DFT results

r2SCAN meta-GGA predicts that rhombohedral Ga₄Br₇ [R3̄m, no. 166] (-0.75% equibiaxial strain in (0001)) has a cell volume per atom of 31.6 Å³ per atom. PET-MAD-S 1.6 (machine-learned potential) gives tetragonal ordered Si₀.₅Ge₀.₂₅Sn₀.₂₅ [P4̄m2, no. 115] (-1% equibiaxial strain in (001)) a cell volume per atom of 24.1 Å³ per atom. DFT (PBEsol) gives monoclinic BiSbTe₃ [Cc, no. 9] a cell volume per atom of 32.2 Å³ per atom. DFT (PBEsol) predicts that Hf2ZrGeO8 [P2/m] has a cell volume per atom of 11.7 Å³ per atom. PET-OMat-S+D3(BJ) (machine-learned potential) gives trigonal ordered In₀.₅Ga₀.₅Se₀.₇₅Te₀.₂₅ [P3m1, no. 156] (-1.5% equibiaxial strain in (0001)) a cell volume per atom of 27.6 Å³ per atom. DFT (PBEsol) predicts that monoclinic Pd₃Ir₂NiSi₃ [Pm, no. 6] has a cell volume per atom of 13.4 Å³ per atom. DFT (PBEsol) gives monoclinic Ga₂Al₂N₃Sb [Pm, no. 6] (-1.5% equibiaxial strain in (001)) a cell volume per atom of 14.4 Å³ per atom. r2SCAN meta-GGA gives monoclinic Co₃Ni₂Si₁₀ [C2/m, no. 12] (-1% axial strain in the [001] direction) a cell volume per atom of 12.5 Å³ per atom. PET-OMat-S (machine-learned potential) predicts that monoclinic Pt₅Ni₃Ge₂Si₆ [Pm, no. 6] (+1.5% axial strain in the [100] direction) has a cell volume per atom of 14.7 Å³ per atom. MEAM (force field) predicts that rock salt titanium(III) nitride (pressure: 3 GPa) has a cell volume per atom of 9.4 Å³ per atom. In experiments on TiN (Fm-3m) at ambient pressure, the volume is 9.51 Å³/atom (diffraction). RPBE predicts that cubic platinum [Fm3̄m, no. 225] has a cell volume per atom of 15.9 Å³ per atom. In the lab, it shows a volume of 15.09 Å³/atom (diffraction). PET-OMat-S+D3(BJ) (machine-learned potential) gives rhombohedral ordered Sb₂Se₀.₅Te₂.₅ [R3̄m, no. 166] (-1.5% equibiaxial strain in (001)) a cell volume per atom of 30.7 Å³ per atom.